DFT results

PBE gives α-cristobalite GeO2 (space group P41212) a cell volume per atom of 15.8 Å³ per atom. Experiment gives GeO2 (P42/mnm) a volume of 9.26 Å³/atom (diffraction). PBE gives InAlAsSb (space group R3m) a cell volume per atom of 29.6 Å³ per atom. PET-OMAD-S+D3(BJ) (machine-learned potential) gives ordered Mo0.5W0.5O2 (space group P-6m2, hexagonal) a cell volume per atom of 11.3 Å³ per atom. PBE gives rock-salt LaSe (space group Fm-3m) a cell volume per atom of 28.4 Å³ per atom. Experiment gives it a volume of 27.82 Å³/atom (diffraction). PET-MAD-S 1.6 (machine-learned potential) gives Hf4PtCd (space group C2/m, monoclinic) a cell volume per atom of 20.3 Å³ per atom. PBEsol gives Cd4ZnSe4S (space group Cm) a cell volume per atom of 26.0 Å³ per atom. LDA gives Ca6Ge2SO (space group Fm-3m, cubic) a cell volume per atom of 22.9 Å³ per atom. r2SCAN predicts that SnGe3Si8 (space group Cm, monoclinic) has a cell volume per atom of 21.8 Å³ per atom. Stillinger-Weber (force field) gives ordered Hg0.5Zn0.5Se (space group R3m, rhombohedral) a cell volume per atom of 25.3 Å³ per atom. MACE-MPA-0 (machine-learned potential) predicts that Ta3NbN4O4 (space group Cm) has a cell volume per atom of 13.9 Å³ per atom. r2SCAN predicts that Hf2MoWO10 (space group Pm, monoclinic) has a cell volume per atom of 16.8 Å³ per atom. PET-MAD-S 1.6+D3(BJ) (machine-learned potential) gives In2Al2As2SbP (space group Pm, monoclinic) a cell volume per atom of 26.0 Å³ per atom. PET-OMat-S (machine-learned potential) gives GaFe3O6 (space group R3, rhombohedral) a cell volume per atom of 10.5 Å³ per atom. MACE-MPA-0+D3(BJ) (machine-learned potential) gives K3Na3Sb2O8 (space group P2, monoclinic) a cell volume per atom of 14.8 Å³ per atom. r2SCAN+rVV10 gives rhombohedral bismuth a cell volume per atom of 35.6 Å³ per atom. Measurements on it find a volume of 35.07 Å³/atom (78 K, diffraction). PBE gives In4Ga4As3P5 (space group Amm2) a cell volume per atom of 24.6 Å³ per atom. EAM (force field) predicts that Cu3Au-type AuAg3 has a cell volume per atom of 16.8 Å³ per atom. PBEsol predicts that chalcopyrite MgSnAs2 has a cell volume per atom of 27.6 Å³ per atom. LDA predicts that ordered Sn0.5Ge0.5Se (space group P21/m, monoclinic) has a cell volume per atom of 23.8 Å³ per atom. PBEsol gives ordered Ta0.5Nb0.5Se4 (space group P422, tetragonal) a cell volume per atom of 22.0 Å³ per atom. RPBE+D3 predicts that defect chalcopyrite CdAl2Te4 has a cell volume per atom of 32.8 Å³ per atom. MACE-MPA-0 (machine-learned potential) gives TaNb3As6P2 (space group Cm, monoclinic) a cell volume per atom of 17.6 Å³ per atom. MACE-MPA-0+D3(BJ) (machine-learned potential) gives In2AlGaN4 (space group Pm, monoclinic) a cell volume per atom of 13.1 Å³ per atom. PBE+D3(BJ) predicts that W2S3Se (space group Pmn21) has a cell volume per atom of 18.0 Å³ per atom.